According to rev-vdW-DF2+U, ZrMnO3 [#148] (at the lattice parameters of MnTiO3) has a hole mass (harmonic mean over directions) of 2.357 m_e and a largest spin moment on one atom of 4.565 μB.
Experiment gives unstrained SnO (P4/nmm) a volume of 17.46 Å³/atom (diffraction). According to PET-OMat-S+D3(BJ) (machine-learned potential), SnO [#31] (uniaxial strain ∥ [001]: -1%) has a volume of 17.9 Å³ per atom.
At the GFN1-xTB (tight binding) level, 2H-WSSe ((0001) biaxial strain, ε = -1%) shows a volume of 17.5 Å³ per atom.
At the DFT (PBE) level, Ru2NbTa [#139] (under 2.5 GPa) shows a lattice constant a of 4.312 Å, a lattice constant c of 6.802 Å, a density of 12.50 g/cm³, a mean distance to the nearest neighbour of 2.746 Å, a shortest distance from Nb to its first shell of neighbours of 2.746 Å and a longest distance from Nb to its first shell of neighbours of 3.401 Å.
At the DFT (PBEsol) level, PbPt2O3 [Cmmm] (on the lattice of PbPd2O3) shows a density of states within about 0.2 eV of the Fermi level of 0.449 states/eV per atom.
According to DFT (PBE), K4RuIrO6 [C2] has a density of states within about 0.4 eV of the Fermi level of 0.459 states/eV per atom, a spin polarisation near the Fermi level of 2.69 % and a largest spin moment on one atom of 0.744 μB.
According to PBE+D3(BJ), Bi4O4Cl3Br [#38] has a calculated smallest direct gap of 2.527 eV.
At the revTPSS level, rock-salt SnSb shows an energy of formation of -0.05 eV per atom.
At the DFT (PBEsol) level, Zn6S3Te2Se [P31m] shows a hole mass (harmonic mean over directions) of 0.250 m_e.
At the DFT (PBE) level, MgCdZn4S6 [R3m] shows a calculated smallest direct gap of 1.827 eV.
According to DFT (r2SCAN), NiAgRb2F6 [#225] has a net moment of 0.10 μB per atom.
At the PET-OMat-S (machine-learned potential) level, Al10NbW [#149] shows a volume of 15.8 Å³ per atom.
According to DFT (PBEsol), Mg4As2Te [P-6m2] has a mean electron mass of 0.12 electron masses.
At the DFT (PBE) level, AlYN2 [#6] shows a calculated smallest direct gap of 1.040 eV.
According to DFT (PBE), NbLaMg2O6 [#225] (remark: doubtful: the gap is so narrow that the bands may be inverted) has a mean electron mass of 0.20 electron masses.
As measured, unstrained Fe5Si3 (Mn5Si3 type, P63/mcm) has a = 6.755, c = 4.717 Å. As measured, unstrained Fe5Si3 (hexagonal, P63/mcm) has a density of 6.55 g/cm³. According to DFT (PBE), Fe5Si3 [P63/mcm] (+2% biaxial strain in the (0001) plane) has a lattice constant a of 6.837 Å, a lattice constant c of 4.637 Å, a density of 6.430 g/cm³, a mean distance to the nearest neighbour of 2.345 Å, a shortest distance from Fe to its first shell of neighbours of 2.319 Å and a longest distance from Fe to its first shell of neighbours of 2.894 Å.
As measured, SnFe3 (P63/mmc) has a net moment of 1.7 μB/atom (at 2 K, by SQUID magnetometry, on a single crystal). According to PW91, SnFe3 [#225] has a net moment of 1.61 μB per atom.
Experimentally, Be (P63/mmc) at ambient pressure has a volume of 8.11 Å³/atom (diffraction). According to r2SCAN+rVV10, Be [#194] (under 4 GPa) has a volume of 7.7 Å³ per atom.
At the DFT (PBEsol) level, PtCoSi [F-43m] shows a volume of 13.6 Å³ per atom.
At the DFT (PBE) level, GeSiCSn [#8] ((100) biaxial strain, ε = +1.5%) shows a lattice constant a of 12.70 Å, a lattice constant b of 3.575 Å, a lattice constant c of 7.109 Å, a density of 4.859 g/cm³, a mean distance to the nearest neighbour of 2.093 Å and a shortest distance from Ge to its first shell of neighbours of 2.337 Å.
At the MACE-MPA-0 (machine-learned potential) level, Hg3Pd7HfCa [#6] shows an energy of formation of -0.37 eV per atom.
According to Buckingham (force field), anatase TiO2 (uniaxial strain ∥ [110]: +1%) has an energy relative to the unstrained cell of 0.553 meV/atom and a uniaxial stress, positive in tension of 1.588 GPa.
At the DFT (PBE) level, alpha-VNaO3 (ε_biax = +2% in the (001) plane, all other strains zero) (remark: doubtful) shows a hole mass (harmonic mean over directions) of 7.888 m_e.
At the optB88-vdW level, MoTi3Si4 [Pmmm] shows a density of states within about 0.2 eV of the Fermi level of 0.605 states/eV per atom.
At the HSE06@PBE level, Ta3Ca2NaO10 [#123] shows a calculated smallest direct gap of 4.461 eV.
According to DFT (r2SCAN), Na2NBr [#187] has an energy of formation of -0.90 eV per atom.
At the PET-OMat-S (machine-learned potential) level, a sheet of WS2 (-0.8% biaxial strain in its plane) (remark: without LO-TO splitting) shows a top optical phonon of 429 cm⁻¹.
According to DFT (PBE), VTiHfN3 [#12] has a volume of 10.2 Å³ per atom.
At the rigid-ion Morse (force field) level, MgZnO2 [P3m1] shows an energy relative to the R3m structure of -21.87 meV/atom.
At the rSCAN level, bcc V shows a density of states within about 0.2 eV of the Fermi level of 1.681 states/eV per atom and a mean Fermi velocity of 4.101 10⁵ m/s.
At the DFT (PBE) level, HfZrPb2O6 [#160] (uniaxial strain ∥ [0001]: +1.6%) (remark: doubtful) shows a hole mass (harmonic mean over directions) of 1.016 m_e.
At the DFT (r2SCAN) level, an isolated sheet of Sb2SeTe2 (in-plane strain: +1.2%, biaxial) shows an electron affinity of 4.49 eV.